Simulation summary

vanadium molybdenum nitride (VMoN2) (#164), (10-10) face, 4.9 Å film by LDA (remark: doubtful: it includes the strain energy of another functional's geometry) => surface formation energy 2.48 J m-2
ordered Ga0.6Al0.4P0.6As0.4 (#160) by LDA => lowest Γ-point phonon frequency excluding acoustic modes (imaginary reported as negative) 53.11 1/cm
As1 Br2 Rb1 Sn2 (#187), substitutional Te on the Br site (TeBr), 1 in 8 by PBE (remark: doubtful: it includes the strain energy of another functional's geometry) => energy of substitution 1.42 eV
Mn2Fe3 (Fmmm) by PBEsol => mean atomic volume 10.7 Å³/atom
ordered CoSi0.5Ge0.5 (#4) by PBE => mean atomic volume 11.7 Å³/atom
Ti3SeS2 (Cm), (010) surface, 6.5 Å film by PBEsol => surface formation energy 1.72 J m-2
rhombohedral tungsten disulphide, two-dimensional (2D) nanosheet, 2 layers by PBE0@PBE => computed bandgap 2.57 eV [observed: WS2 (R3m): optical gap 2.12 eV (nanostructure, 1 layer, 12 K, reflection contrast)]
ordered Al0.5Ga0.5N (#156), (11-20) face, 7.9 Å film by PBE => computed bandgap 2.01 eV
hafnium(IV) chloride (#13) by r2SCAN+rVV10 (remark: doubtful: it includes the strain energy of another functional's geometry) => formation energy from the elements -2.17 eV atom⁻¹ [observed: formation enthalpy -233.9 kcal/mol]
sodium copper arsenide (NaCuAs) (#194) by PET-OMat-S (machine-learned potential) => mean atomic volume 20.8 Å³/atom
Ba1 Ge1 Li2 S4 (#121), (100) face, 13.4 Å film by r2SCAN => ionisation energy 6.35 eV
ordered MgSn0.25Si0.25Ge0.5O3 (#1) by HSE06@PBE => computed bandgap 2.37 eV
orthorhombic yttrium orthochromite, (100) face, 11.2 Å film by LDA (remark: not the ground state) => electron affinity 4.04 eV
scandium gallium nitride (ScGa2N3) (#36) by PBEsol => mean atomic volume 12.2 Å³/atom
TiO2-II (Pbcn), (010) surface, 5.6 Å film by SCAN => electron affinity 4.66 eV [observed: TiO2 (phase not stated): electron affinity 4.1 eV]
WMo3SeTe7 (Pm), sheet, 1 layer by PBE+D3(BJ) (remark: doubtful) => workfunction 4.46 eV
ordered W0.5Mo0.5Ge0.5Si1.5 (#38) by PET-OMat-S (machine-learned potential) => mean atomic volume 14.0 Å³/atom
germanium(II) sulfide (#160), (11-20) face, 16.9 Å film by BLYP (remark: doubtful: it includes the strain energy of another functional's geometry) => surface formation energy -0.08 J m-2
magnesium mercury telluride (MgHg2Te3) (#119), (100) face, 9.2 Å film by HSE06@PBE => computed smallest direct gap 1.663 eV
WMo2N3 (P-6m2) by PET-MAD-S 1.6 (machine-learned potential) (remark: without LO-TO splitting) => highest-frequency Γ mode without LO–TO splitting 526 1/cm
lead zirconium titanium oxide (Pb3ZrTi2O9) (#25), neutral Pb-site vacancy (VPb) (site 1 of 2), 30-atom cell by HSE06 => computed largest energy gap near the Fermi level 2.099 eV, computed energy gap between occupied and unoccupied states 1.747 eV
potassium silver bromide (KAgBr2) (#164), (10-10) face, 3.7 Å film by r2SCAN => average nearest-neighbor distance 2.897 Å, slab thickness between the outermost nuclei 1.882 Å, min. internuclear distance 2.806 Å
La2ScAlO6 (R-3) by MACE-MPA-0+D3(BJ) (machine-learned potential) => mean atomic volume 12.0 Å³/atom
platinum telluride (PtTe) (#166), neutral Pt-site vacancy (VPt), under -1% of biaxial strain in the (0001) plane, 28-atom cell, Te-rich by PBEsol (remark: doubtful: it includes the strain energy of another functional's geometry) => E_form 1.30 eV